Computed values

At the DFT (PBEsol) level, CdPtSn2O6 in Cmmm (remark: without LO-TO splitting) shows a highest Γ-point phonon frequency of 704 cm⁻¹.
According to WC, Cu3Au-type Pt3Ti (remark: doubtful) has a density of electronic states g(E) within roughly 0.2 eV on either side of the Fermi level of 0.420 states/eV per atom.
According to r2SCAN0, zinc-blende AlP has a calculated band gap E_g of 3.16 eV. Measurements on it find a band gap of 2.5 eV (4 K, excitonic edge of the indirect gap).
According to PET-MAD-S 1.6 (machine-learned potential), CuAgGeS2Te in Cm, monoclinic has a compression modulus of 57 GPa.
At the r2SCAN meta-GGA level, Al2CO in R-3m, rhombohedral shows a mass density of 3.447 g/cm^3, an average nearest-neighbour interatomic distance of 1.948 Å, a lattice parameter along the a axis of 3.060 Å, a cell parameter along the c axis of 29.22 Å and a shortest Al–X distance (X any atom) of 1.886 Å. In the lab, Al2CO (wurtzite, P63mc) shows a density of 3.09 g/cm³ (X-ray density).
According to rVV10, ordered InTe0.5Se0.5 in Cm, monoclinic (+2% uniaxial strain parallel to [010]) (remark: doubtful: it relaxed to a cell whose proportions differ from the given one's by over 8%; without LO-TO splitting) has a highest Γ-point phonon frequency of 185 cm⁻¹.
According to PET-OMAD-S (machine-learned potential), alpha-MgSO4 (remark: without LO-TO splitting) has a highest Γ-point phonon frequency of 1243 cm⁻¹. In the lab, MgSO4 (Pnma) shows a highest zone-centre phonon of 1256 cm⁻¹ (powder, Raman spectroscopy).
According to WC, In3TiRh4 in P4/mmm, tetragonal has a calculated band gap E_g of 0.00 eV.
At the DFT (PBEsol) level, Ta2WMo2C5 in P3m1, trigonal shows a compression modulus of 352 GPa.
According to GFN1-xTB (tight binding), ZrPt2Se6 in P-3m1, trigonal (pressure: 8 GPa) (remark: without LO-TO splitting) has a highest Γ-point phonon frequency of 251 cm⁻¹.
According to PET-OMAD-S (machine-learned potential), Pd3Zn in Pm-3m (+0.75% biaxial strain in the (001) plane) has a volume of 14.2 A^3/atom.
According to r2SCAN-L, CaCu2In in Fm-3m, cubic has a volume of 18.6 A^3/atom.